- ordered Cd0.125Zn0.875S0.875Se0.125 (space group P3m1, #156), point defect Sb_Se, 1 of 4 replaced: r2SCAN a 3.855 angstrom, cell parameter along the c axis 25.71 angstrom, average distance from the impurity site to the 4 nearest atoms 2.655 angstrom, relative variation of the volume per atom 0.498 %
- digallium trisulfide (Ga2S3) (space group Cm, #8): SevenNet-l3i5+D3(BJ) (machine-learned potential) cell volume per atom 23.2 Å^3/atom [lab value: Ga2S3 (Cc): volume 21.34 Å³/atom (294 K, diffraction)]
- zirconium disulphide (ZrS2) (space group P21/m, #11), (100) facet, d_slab = 9.6 Å: r2SCAN γ_surf 0.23 J/m^2
- Ta5Pd (space group P4/mmm, #123), (110) facet, d_slab = 7.0 Å: r2SCAN γ_surf 2.56 J/m^2
- CaMg2CdTe4 (space group I4/mmm, #139): rMS-RPBEl CBM effective mass 0.22 m_e
- Ca5Si2Bi (space group Fmmm, #69): LDA N(E) within ~0.4 eV of EF 0.355 states/eV per atom
- CoPt5 (space group P4/mmm, #123), (101) facet, d_slab = 10.6 Å: LDA work function Φ 5.55 eV
- Sr2Au3Al (space group Pmm2, #25): HSE06 calculated bandgap 0.00 eV